Calculated properties

| Crystal | Symmetry | System | Functional | Remark | Result | measured |
|---|---|---|---|---|---|---|
| RuIr3 | I4/mmm | - | LDA | - | volume per atom 13.7 Å^3/atom | - |
| Mg-Hf-Zr-Rh compound Mg2HfZrRh4 | No. 123 | - | PBEsol | - | E_form -0.79 eV per atom | - |
| WC-type MoP | - | - | PBEsol | - | volume per atom 14.1 Å^3/atom | volume 14.35 Å³/atom (diffraction) |
| cesium potassium sodium antimonide (CsKNaSb) | No. 164 | - | PBEsol | - | Debye temperature derived from elastic moduli 155.8 K | - |
| ScZnRhO4 | Imma | +1.5% biaxial strain in the (100) plane | PBEsol | - | calculated smallest valence-to-conduction band gap at the same k-point 0.554 eV | - |
| WPd3 | I4/mmm | +2% uniaxial strain along [110], other dimensions held | EAM (force field) | without LO-TO splitting | maximum zone-center phonon frequency (no LO-TO splitting) 186 cm-1 | - |
| Al3P2As | No. 119 | - | WC | - | hole effective mass (harmonic mean over directions) 0.304 m_e | - |
| cesium potassium osmium oxide (CsKOsO4) | No. 82 | - | SCAN+rVV10 | doubtful: it includes the strain energy of another functional's geometry | E_form -1.47 eV per atom | - |
| TaZrCGe | P-6m2 | on the lattice of HfZrCGe | PBEsol | - | intrinsic resistivity at 300 K 51.3 micro-ohm cm | - |
| ScRhPt2 | P4/mmm | +1% uniaxial strain along [100] | PET-OMat-S (machine-learned potential) | - | volume per atom 15.8 Å^3/atom | - |
| Pd-Hg-Cu compound Pd2HgCu3 | No. 123 | - | PET-OMAD-S (machine-learned potential) | - | lowest ω_opt(Γ) (< 0 if imaginary) 79.17 cm-1 | - |
| Mn3Mg3Se4Te2 | No. 156 | biaxial ε∥ = +1%, (0001) plane | HSE06 | not the ground state | calculated Eg 1.46 eV | - |
| In4S4TeSe | No. 44 | - | r2SCAN | - | static relative permittivity 7.8 | - |
| Au2In3 | P-3m1 | - | PBEsol | - | intrinsic resistivity at 300 K 16.2 micro-ohm cm | - |
| barium lanthanum zirconium oxide (Ba2LaZrO6) | No. 12 | uniaxial strain ∥ [010]: -2.4% | r2SCAN | without LO-TO splitting | maximum zone-center phonon frequency (no LO-TO splitting) 686 cm-1 | - |
| Ta2NbMoP4 | P3m1 | - | PBEsol | - | elastic constant C33 446.3 GPa; elastic constant C44 204.3 GPa; VRH Poisson's ratio 0.239; longitudinal sound velocity vl (polycrystalline) 6.559 km s⁻¹; isotropic aggregate VS 3.841 km s⁻¹; Debye temperature derived from elastic moduli 512.5 K | - |
| Cu2Al3GaO8 | R-3m | - | r2SCAN | - | average nearest-neighbor distance 1.920 angstrom; lattice parameter a 5.688 angstrom; c 14.40 angstrom; mean interatomic distance between aluminum and its 6 nearest neighbouring atoms 1.911 angstrom; mean interatomic distance between gallium and its 6 nearest neighbouring atoms 1.981 angstrom | - |
| Zr4GeSn3 | No. 215 | - | HSE06 | - | E_form 0.50 eV per atom | - |
| Zr5GeTa2C2 | I4/mmm | - | HSE06 | - | volume per atom 17.9 Å^3/atom | - |
| LaYO2 | R-3m | - | r2SCAN | - | E_form -3.14 eV per atom | - |
| silver tin antimonide (Ag4SnSb) | No. 123 | - | AM05 | - | lowest ω_opt(Γ) (< 0 if imaginary) 50.13 cm-1 | - |
| TaPd | P4/nmm | +1.6% uniaxial strain along [100] | PBEsol | - | volume per atom 16.1 Å^3/atom | - |
| Y-Pt-Li compound YPt2Li | No. 139 | fixed YPt2Cu cell | M06-SX | - | DOS near EF (about ±0.2 eV) 0.314 states/eV per atom; Fermi velocity averaged over the Fermi surface 7.745 10⁵ m/s | - |
| RbCsHgTe | F-43m | - | AM05 | - | volume per atom 40.7 Å^3/atom | - |
| titanium ruthenium iron germanide (TiRuFeGe) | No. 216 | uniaxial strain ∥ [001]: +1.5% | HSE06 | - | volume per atom 12.9 Å^3/atom | - |
| La-Ni-Zn compound LaNiZn | No. 129 | fixed LaNiAl cell | PBEsol | - | calculated Eg 0.00 eV | - |
| Ta-W compound Ta4W | No. 166 | - | HSE03 | - | DOS near EF (about ±0.2 eV) 0.918 states/eV per atom | - |
| manganese boride (Mn2B) | No. 140 | - | WC | - | DOS near EF (about ±0.2 eV) 0.812 states/eV per atom | - |
| titanium arsenide (TiAs) | No. 194 | [11-20] axis strained by +4.5%, remaining dimensions unchanged | LDA | - | calculated Eg 0.00 eV | - |
| YNiGe | P63/mmc | - | PBEsol | - | DOS near EF (about ±0.2 eV) 0.737 states/eV per atom; Voigt–Reuss–Hill shear modulus 52.51 GPa; VRH Young's modulus 135.4 GPa; elastic constant C11 214.8 GPa; elastic constant C12 95.18 GPa; elastic constant C13 81.86 GPa | - |
| Hf-Ti-Mo-Ag compound HfTiMoAg | No. 99 | - | HSE06 | - | lowest ω_opt(Γ) (< 0 if imaginary) 73.50 cm-1 | - |
| MgZnSe2 | P-4m2 | - | GLLB-SC | - | calculated smallest valence-to-conduction band gap at the same k-point 3.308 eV | - |